First-principles data

[PET-OMat-S (machine-learned potential)] Ni3In2 (P-3m1): volume per atom = 16.0 A^3/atom
[DFT-PBEsol] InCuAl₂O₄ (P6̄m2), -0.75% strain applied along the [112̄0] axis: volume per atom = 10.8 A^3/atom
[hybrid DFT (HSE06)] Na₂MnF₆ (P3̄1m), ↑↓↑↓ spin stacking of (101̄0) planes: volume per atom = 12.6 A^3/atom
[PET-MAD-S 1.6 (machine-learned potential)] Ca4SnTe5 (I4/mmm): volume per atom = 32.5 A^3/atom
[PBEsol+U] MgLuNi₂P₂ (P3̄m1): volume per atom = 14.9 A^3/atom
[DFT (r2SCAN)] La₂Pt₃Hg₃ (Amm2), -1.6% (001) biaxial strain: volume per atom = 22.9 A^3/atom
[rSCAN] ordered Mg₀.₇₅Zn₀.₂₅O (Pmmm), +1% (100) biaxial strain: volume per atom = 9.5 A^3/atom
[DFT-PBEsol] CoAuSn (I4/mmm), external pressure of 3 GPa: volume per atom = 16.4 A^3/atom
[DFT-PBEsol] TiVN₂ (R3̄m): volume per atom = 8.9 A^3/atom
[DFT (r2SCAN)] ordered CdS₀.₇₅Se₀.₂₅ (Pm): volume per atom = 26.3 A^3/atom
[DFT-PBEsol] LaInHgSe3 (Cmcm): volume per atom = 28.0 A^3/atom
[SevenNet-0+D3(BJ) (machine-learned potential)] Ga4InAs2Sb3 (Imm2): volume per atom = 27.4 A^3/atom
[vdW-DF2] Mo2VSe2Te4 (P3m1): volume per atom = 28.1 A^3/atom
[DFT (r2SCAN)] MoPdTe₄ (P2₁/c): volume per atom = 24.5 A^3/atom
[DFT (r2SCAN)] ordered Mg₀.₄Zn₀.₆S₀.₄Se₀.₆ (Imm2), +2% (010) biaxial strain: volume per atom = 23.3 A^3/atom
[DFT (r2SCAN)] ordered Zn₀.₄Cd₀.₆Se₀.₁S₀.₁Te₀.₈ (P1), -1% (001) biaxial strain: volume per atom = 30.4 A^3/atom
[TM] USiS (P4/nmm): volume per atom = 18.2 A^3/atom [experimental value: volume 19.59 Å³/atom (diffraction)]
[DFT-PBEsol] TlAlPAs (I4₁md): volume per atom = 20.3 A^3/atom
[DFT-PBEsol] barium magnesium fluoride (Cmcm), +3% strain applied along the [010] axis: volume per atom = 14.5 A^3/atom [experimental value: unstrained BaMgF4 (Cmc21): volume 14.43 Å³/atom (10 K, diffraction)]
[DFT (r2SCAN)] GdCu₂ (Imma), +3% (001) biaxial strain: volume per atom = 18.4 A^3/atom
[DFT-PBEsol] ordered SnS₀.₂Se₀.₆Te₀.₂ (I4mm), +1% strain applied along the [001] axis: volume per atom = 27.2 A^3/atom
[DFT-PBEsol] SrFe₂Se₄ (I4/m), +1.6% (001) biaxial strain: volume per atom = 21.7 A^3/atom
[DFT (r2SCAN)] Ta₃VRh₂ (Fmm2): volume per atom = 16.4 A^3/atom
[DFT-PBEsol] ordered Hg₀.₅Zn₀.₅Se₀.₅Te₀.₅ (P1), ordering with P1 symmetry, 58% of pairs unlike: volume per atom = 28.1 A^3/atom
[DFT (r2SCAN)] GeSb₂S₂Te₂ (Pmm2): volume per atom = 29.5 A^3/atom
[DFT (r2SCAN)] Y₃Co₂Zn₄ (P6̄): volume per atom = 18.2 A^3/atom
[DFT-PBEsol] K₂HgCl₄ (C2/m): volume per atom = 28.5 A^3/atom [experimental value: K2HgCl4 (Pnma): volume 30.60 Å³/atom (diffraction)]
[DFT (r2SCAN)] NiPdIn₂ (Pmm2), -0.5% (001) biaxial strain: volume per atom = 16.2 A^3/atom
[EAM (force field)] ordered Ta₃W₀.₅Mo₀.₅ (Pmmm): volume per atom = 17.3 A^3/atom
[DFT (r2SCAN)] TaPt (Pmma): volume per atom = 16.2 A^3/atom
[DFT-PBEsol] ordered PbS₀.₂₅Te₀.₇₅ (R3̄m): volume per atom = 31.3 A^3/atom
[WC] Al2NP (R3m), at 2 GPa: volume per atom = 14.7 A^3/atom